Computed values

| Crystal | Space group | System | Functional | Remark | Result | lab value |
|---|---|---|---|---|---|---|
| Mo3ReS8 (molybdenum rhenium sulfide) | #25 | uniaxial strain ∥ [100]: -1% | optB88-vdW | - | DOS within ~0.4 eV of E_F 0.232 states/eV per atom | - |
| wurtzite CuCl | #186 | biaxial ε_∥ = +1%, (0001) plane | PW91 | - | atomic volume 20.6 A^3/atom | unstrained CuCl (P63mc): volume 21.25 Å³/atom (diffraction) |
| WRuIrPt intermetallic | #25 | - | MACE-MPA-0 (machine-learned potential) | - | heat of formation -0.17 eV/atom | - |
| Au7Cu3 | C2 | - | PBE | - | heat of formation 0.01 eV/atom | - |
| ZrW2N3 (zirconium tungsten nitride) | #139 | - | SevenNet-0 (machine-learned potential) | - | atomic volume 10.9 A^3/atom | - |
| PbSb2Te4 | - | sheet | LDA | - | electron affinity (EA) 4.49 eV | - |
| Ag4TeO5 | P-1 | - | revPBE+D3(BJ) | doubtful: the gap is so narrow that the bands may be crossed or inverted | calculated direct gap E_g,dir 0.175 eV | - |
| TiSiO4 | #65 | - | PBE | - | electron effective mass m* 0.84 m0 | - |
| SiSn | P63/mmc | - | PBEsol | - | DOS within ~0.2 eV of E_F 0.498 states/eV per atom; ⟨v_F⟩ 9.883 10⁵ m/s; total-energy difference E − E_P-3m1 100.9 meV atom⁻¹ | - |
| In6AlP5As2 | R3m | - | LAK | doubtful: it includes the strain energy of another functional's geometry | heat of formation -0.45 eV/atom | - |
| ZrOHCl | #25 | +1.6% (001) biaxial strain, out-of-plane dimension fixed | PW91 | - | DOS within ~0.2 eV of E_F 0.595 states/eV per atom; ⟨v_F⟩ 2.080 10⁵ m/s | - |
| PtAg2 intermetallic | #225 | - | EAM (force field) | - | atomic volume 18.5 A^3/atom | - |
| HfTiV2O8 (hafnium titanium vanadium oxide) | #8 | - | MACE-MPA-0 (machine-learned potential) | - | B_0 136 GPa | - |
| BeZnS2 | I-42d | - | PBE | - | atomic volume 17.1 A^3/atom | - |
| TaNb7C8 | Fmm2 | - | revTPSS | - | calculated E_g 0.00 eV | - |
| LaTiO2S | #123 | pressurized to 6 GPa | LDA | - | DOS within ~0.2 eV of E_F 0.344 states/eV per atom | - |